CuPtAgAl intermetallic [No. 216] / PET-OMat-S (machine-learned potential) / V/N 15.0 A^3/atom
PbFCl-type lanthanum fluoride sulfide, (001) plane strained biaxially by +0.5% / PBEsol / V/N 18.5 A^3/atom; vs experiment: unstrained LaSF (P4/nmm): volume 18.96 Å³/atom (diffraction)
Ca5PdCd4 intermetallic [No. 123] / PET-OMAD-S (machine-learned potential) / V/N 25.4 A^3/atom
Nb2Ta2SiC2 [No. 160], (0001) plane strained biaxially by +2.4% / PET-OMat-S (machine-learned potential) / V/N 14.5 A^3/atom
Fe2PtCu8 [C2/m] / PET-OMat-S (machine-learned potential) / V/N 12.2 A^3/atom
Sc2Pd3Ag intermetallic [No. 99] / r2SCAN / V/N 17.3 A^3/atom
2H-strontium nickelate / AM05 / V/N 11.8 A^3/atom
MnPd3Ag4 intermetallic [No. 71], ferromagnetic order / PBEsol / V/N 15.5 A^3/atom
Pb4SSe2Te [No. 22] / HSE06 / V/N 30.1 A^3/atom
Ni3In2 intermetallic [No. 164] / MACE-MPA-0 (machine-learned potential) / V/N 16.0 A^3/atom
LiAlSiGeO6 [P2], -0.5% biaxial strain in the (010) plane / rigid-ion Morse (force field) / V/N 13.9 A^3/atom
ordered Cd0.75Hg0.25Te [No. 42], -0.75% uniaxial deformation along [110] / PBEsol (remark: doubtful: it relaxed to a cell whose proportions differ from the given one's by over 8%) / V/N 34.2 A^3/atom
Nb2TiMo intermetallic [No. 123] / PBEsol / V/N 16.6 A^3/atom
ordered NiSn0.25Si0.75 [No. 35] / OFR2 / V/N 12.7 A^3/atom
C8H6Se2 [No. 14], at p = 1.5 GPa / PET-OMat-S+D3(BJ) (machine-learned potential) / V/N 10.9 A^3/atom
GST124 [No. 166], (0001) plane strained biaxially by +4.5% / PET-OMat-S (machine-learned potential) / V/N 30.6 A^3/atom
lutetium monotelluride [No. 187] / OFR2 / V/N 26.8 A^3/atom; vs experiment: LuTe (Fm-3m): volume 26.48 Å³/atom (diffraction)
vanadium monoselenide [No. 194], +1.6% uniaxial deformation along [1-100] / r2SCAN (remark: not the ground state) / V/N 19.4 A^3/atom; vs experiment: unstrained VSe (P63/mmc): volume 16.59 Å³/atom (diffraction)
Zr3Ir2RhGa3 [P-62m] / PBEsol / V/N 16.7 A^3/atom
ordered ScTe0.5S0.5 [No. 123] / r2SCAN-L / V/N 21.8 A^3/atom
zirconium titanium niobium antimonide (ZrTiNbSb) [No. 139] / r2SCAN / V/N 19.7 A^3/atom
A15 PbV3 [No. 223] / LDA / V/N 14.7 A^3/atom; vs experiment: volume 15.04 Å³/atom (diffraction)
Au2CdSiSe3Te [Cm], at 0.5 GPa / SevenNet-l3i5 (machine-learned potential) / V/N 27.6 A^3/atom
indium gallium aluminum antimonide (InGaAl3Sb5) [No. 160], R3m ordered phase, 7% dissimilar pairs / PET-MAD-S 1.6 (machine-learned potential) / V/N 30.5 A^3/atom
Cs2NaAgF6 [Fm-3m] / r2SCAN / V/N 17.2 A^3/atom
Pd4FeNi4 [I4/mmm] / SevenNet-0 (machine-learned potential) / V/N 13.0 A^3/atom
tungsten chromium platinum phosphide (WCr2PtP) [No. 123] / r2SCAN / V/N 16.2 A^3/atom
scheelite-type LuVO4 [I41/a] / r2SCAN / V/N 11.4 A^3/atom; vs experiment: LuVO4 (I41/amd): volume 12.80 Å³/atom (298 K, diffraction)
TaCrIrNi intermetallic [No. 47] / PBEsol / V/N 13.2 A^3/atom
PbSn4CdSe6 [P2/m] / PBEsol / V/N 26.1 A^3/atom
Y6As2Sb3Bi [No. 12] / PBEsol / V/N 27.2 A^3/atom
Ni2Co7 intermetallic [No. 71], (100) plane strained biaxially by -1% / SevenNet-0 (machine-learned potential) / V/N 10.7 A^3/atom